[DFT-PBEsol] disodium peroxide (NaO) in P63/mmc, No. 194, at 1.5 GPa: static dielectric constant = 6.6
[DFT (r2SCAN)] In6WO12 in R-3, No. 148: static dielectric constant = 35.5
[DFT-PBEsol] zirconium(IV) molybdate (ZrMo2O8) in C2/c, No. 15, -2.25% uniaxial strain along [001]: static dielectric constant = 13.2
[DFT (r2SCAN)] hafnon (hafnium(IV) silicate): static dielectric constant = 11.6; vs experiment: static permittivity 9.71 (powder, LCR meter at 1 MHz)
[DFT-PBEsol] ordered Mg0.5Hg0.5S in R-3m, No. 166, -0.5% biaxial strain in the (0001) plane: static dielectric constant = 8.6
[DFT (r2SCAN)] ZnAl2SiN4 in I-42m, No. 121, on the lattice of ZnAl2GeN4: static dielectric constant = 9.1
[DFT-PBEsol] LiAgTe in Cmme, No. 67: static dielectric constant = 8.6
[DFT-PBEsol] Cs3Ag3As2 in R-3m, No. 166, on the lattice of Cs3Ag3P2: static dielectric constant = 12.1
[DFT-PBEsol] InGaAl3N5 in R3m (remark: doubtful): static dielectric constant = 9.8
[DFT (r2SCAN)] Ga3GeCN3 in Pm, on the lattice of Ga3SiCN3: static dielectric constant = 9.8
[SOGGA11] ordered Al0.5In0.5N in P-4m2, No. 115 (remark: doubtful): static dielectric constant = 10.9
[DFT (r2SCAN)] CsLu2F7 in Cmmm: static dielectric constant = 7.3
[DFT (r2SCAN)] K2CaZn2Te4 in C2/m, on the lattice of K2CaCd2Te4: static dielectric constant = 13.0
[DFT (r2SCAN)] mazorite (Ba3P2O8), +6.75% shear strain between [1-100] and [11-20]: static dielectric constant = 13.3
[DFT (r2SCAN)] K3Ta2AsO9 in P-3m1, No. 164: static dielectric constant = 45.7
[DFT-PBEsol] Ca4ClF7 in Pm, No. 6: static dielectric constant = 8.8
[N12] K2CaMgAs2 in P-4m2, No. 115 (remark: doubtful): static dielectric constant = 12.8
[DFT (r2SCAN)] SrMg2H6 in P4/mmm: static dielectric constant = 8.9
[DFT-PBEsol] Mg2CdSe2Te in Cmc21, No. 36, -3% uniaxial strain along [100]: static dielectric constant = 8.6
[N12] AgPbSeF in P4/nmm, No. 129, -1% biaxial strain in the (001) plane: static dielectric constant = 72.9
[DFT (r2SCAN)] LaNaOTe in P4/nmm, on the lattice of LaNaOSe: static dielectric constant = 12.5
[DFT-PBEsol] KZrF5 in Immm, No. 71, -1.5% biaxial strain in the (001) plane: static dielectric constant = 7.9
[DFT-PBEsol] MgGa2HfO6 in R3, No. 146: static dielectric constant = 15.9
[DFT-PBEsol] rubidium hexachlorohafnate (Rb2HfCl6) in R-3, No. 148: static dielectric constant = 8.6